First-principles data

| Formula | Space group | Case | observed | Theory | Result |
|---|---|---|---|---|---|
| Ruddlesden-Popper strontium orthotitanate | I4/mmm | +1% uniaxial strain along [100] | unstrained Sr2TiO4 (I4/mmm): volume 13.58 Å³/atom (diffraction) | LDA | volume per atom 13.0 Å³ per atom |
| ordered Sn0.25Si0.75C | P-43m | -1% uniaxial strain along [111] | - | PBEsol | strain energy 1.603 meV atom⁻¹; axial stress under uniaxial loading (tensile positive) -4.370 GPa |
| manganese disulfide (MnS2) | Pa-3 | - | MnS2 (cubic, Pa-3): density 3.463 g/cm³ | PBEsol | lattice constant a 5.437 Å; density 4.920 g/cm³; nearest-neighbor distance averaged over all atoms 2.255 Å |
| L10 FeNi | P4/mmm | started as Cmmm | Fe0.5Ni0.5 (alloy, Fm-3m): ordered moment 2.6 μB (for Fe, neutron diffraction and magnetometry) | PBEsol | density of states N(E) averaged over approximately E_F ± 0.2 eV 0.646 states/eV per atom; average electron speed at the Fermi level 4.632 10⁵ m/s; spin polarization P close to the Fermi level -41.28 %; max. atomic spin moment m_s 2.612 Bohr magnetons |